Simulation summary

| Crystal | Space group | Theory | Remark | Calculated band gap E$_{g}$ [eV] | observed |
|---|---|---|---|---|---|
| Fe$_{3}$La$_{2}$Ni | R$\bar{3}$m | HSE06 | - | 0.00 | - |
| CeTiF7 | P21 | r²SCAN+U | - | 0.90 | - |
| Sr6UO8 | Fm-3m | HSE06 | - | 1.92 | - |
| C$_{4}$H$_{2}$N$_{5}$NaO | P2$_{1}$/c | HSE06 | - | 5.05 | - |
| Ag$_{2}$CaGeSe$_{4}$ | Pmn2$_{1}$ | HSE06 | - | 1.89 | - |
| C$_{11}$H$_{9}$Cl$_{2}$N$_{3}$O | P$\bar{1}$ | HSE06 | - | 4.41 | - |
| orthorhombic lead antimonate | Ima2 | GW (G0W0 from r²SCAN) | - | 3.67 | - |
| BrDyHI | R3m | HSE06 | 4f levels left out | 4.08 | - |
| AlAtNiO$_{6}$ | P4$_{2}$nm | HSE06 | - | 1.03 | - |
| Cd$_{2}$SSe$_{2}$Zn | Cmc2$_{1}$ | HSE06 | - | 2.03 | - |
| Cu$_{2}$HfTe$_{3}$ | P2$_{1}$/m | HSE06 | - | 0.48 | - |
| Pd$_{7}$Sb$_{2}$Sr$_{3}$ | P2/m | HSE06 | - | 0.00 | - |
| CeS$_{3}$Sc | Cmcm | HSE06 | - | 1.14 | - |
| Cs3Cd2Cl4F3 | Imm2 | r²SCAN+rVV10 | - | 3.81 | - |
| Be$_{3}$FeOs$_{2}$ | P6$_{3}$/mmc | HSE06 | - | 0.00 | - |
| BaCoHo$_{2}$O$_{5}$ | Pnma | HSE06 | 4f levels left out | 3.87 | - |
| Cs3GaGe2O7 | C2/c | HSE06 | - | 4.99 | - |
| BiO$_{6}$Os$_{2}$ | C2/c | r2SCAN | - | 0.00 | - |
| Al$_{4}$IrPd | C2/m | r2SCAN | - | 0.00 | - |
| CoCuF$_{5}$Na | P$\bar{1}$ | HSE06 | - | 3.18 | - |
| AuI$_{3}$K$_{4}$ | Cmmm | HSE06 | - | 3.69 | - |
| CaCuF5 | C2/c | HSE06 | - | 3.58 | - |
| Cl$_{4}$Cs$_{2}$F$_{2}$Rh | C2/m | HSE06 | - | 1.73 | - |
| BaTe$_{3}$Zr | Pnma | r²SCAN+rVV10 | - | 0.16 | - |
| Bi$_{5}$MnPr$_{3}$ | P6$_{3}$/mcm | r²SCAN+rVV10 | 4f levels left out | 0.00 | - |
| Ce$_{2}$MgNa$_{3}$S$_{6}$ | C2/m | HSE06 | - | 0.13 | - |
| La2PtO4 | I4/mmm | r2SCAN | - | 0.00 | - |
| β-gallium(III) oxide | - | GW (G0W0 from r²SCAN) | - | 4.84 | band gap 4.7 eV (beta (monoclinic), XPS O 1s energy loss) |
| Cl$_{6}$HoMgRb | P$\bar{3}$1c | r²SCAN+rVV10 | 4f levels left out | 6.00 | - |
| Co$_{2}$HfZr$_{8}$ | P$\bar{1}$ | r2SCAN | - | 0.00 | - |
| UTeBr$_{3}$ | P2/c | r²SCAN+rVV10 | - | 0.44 | - |
| LiAgIn2S4 | I-42m | HSE06 | - | 2.13 | - |